Calculated properties

Ga2AlAs3 [Imm2], (100) facet, film thickness 6.1 Å
functional: PBEsol+D3(BJ)
conduction band minimum below the vacuum level: 4.8 eV

ZrWC2, (11-20) film, about 9 Å thick (on the ordered crystal's own axes), with Ta for the outermost W
functional: DFT-PBE
work function φ: 3.7 eV

CuTaO3 [R-3c], (11-20) facet, film thickness 10.3 Å
functional: RPBE
ionization potential (IP): 5.5 eV

beta-mercury(II) sulfide
functional: Stillinger-Weber (force field)
V/N: 25 A^3/atom
lab value: volume = 25.05 Å³/atom (diffraction)

AuCu3-type YSn3
functional: DFT (LDA)
remark: doubtful
D(E) averaged from about 0.2 eV below to about 0.2 eV above EF: 0.458 states/eV per atom
mean Fermi speed: 7.683 10⁵ m/s

ScHO2 [Cmc21], nanosheet, 1-layer slab
functional: r2SCAN+D3(BJ)
z_max − z_min of the atomic positions: 6.291 angstrom
a: 3.266 angstrom
b: 4.003 angstrom

WTaSeTe3 [P3m1], In substituting for W, 1 in 4
functional: rev-vdW-DF2
substitutional energy: 2.2 eV

In2GaSb3 [Cm], As_Sb (next to 2 Ga and 2 In), on 1 of 15 sublattice sites
functional: DFT-PBEsol
substitutional energy: -0.1 eV